| Compound | Space group | Case | Method | Remark | Result | experimental value |
|---|---|---|---|---|---|---|
| ZrMoN2 | P-6m2 | - | SevenNet-0 (machine-learned potential) | - | volume 10.8 A^3/atom | - |
| LuSc2N3 | Immm | +2.4% uniaxial strain along [001], other dimensions held | DFT-PBE | - | uniaxial stress (+ tensile, − compressive) 8.684 GPa | - |
| InSn | Cmme | at 1.5 GPa | rev-vdW-DF2 | without LO-TO splitting | top zone-centre optical mode 94 cm^-1 | - |
| W3Mo2 | C2/m | +3% shear strain between [001] and [010] | DFT-PBE | - | DOS within ~0.2 eV of EF 0.520 states/eV per atom | - |
| Fe6GeAs | R-3m | - | DFT-PBEsol | - | DOS within ~0.2 eV of EF 0.734 states/eV per atom; spin polarisation in the vicinity of the Fermi level -1.33 %; highest spin magnetic moment among all atomic sites 2.559 μB | - |
| FeCoPd2B4 | Pm | - | SevenNet-l3i5 (machine-learned potential) | doubtful: it relaxed to a cell whose proportions differ from the given one's by over 8% | volume 9.4 A^3/atom | - |
| TiSe2 | P42/nmc | at 4 GPa | DFT (LDA) | - | volume 19.3 A^3/atom | TiSe2 (P-3m1) at ambient pressure: volume = 21.80 Å³/atom (diffraction) |
| Ga3AlPAs3 | Pm | - | HSE06@PBE | - | calculated bandgap energy 1.83 eV | - |
| ScGaB2N4 | P-42m | - | PBEsol0 | - | calculated min. direct gap 4.576 eV | - |
| Pb2ZrTiO6 | P4mm | - | DFT (r2SCAN) | - | direction-averaged hole mass mh (harmonic mean) 0.539 m₀ | - |
| Pb2SSe | R-3m | - | HSE06@PBE | - | calculated bandgap energy 0.59 eV | PbS0.5Se0.5 (alloy, Fm-3m): band gap = 0.33 eV (300 K) |
| In5P2As3 | R3m | - | DFT-PBE | - | cell parameter a 4.311 Å; lattice parameter c 52.80 Å; theoretical density 5.046 g/cm3; mean nearest-neighbor separation 2.620 Å | - |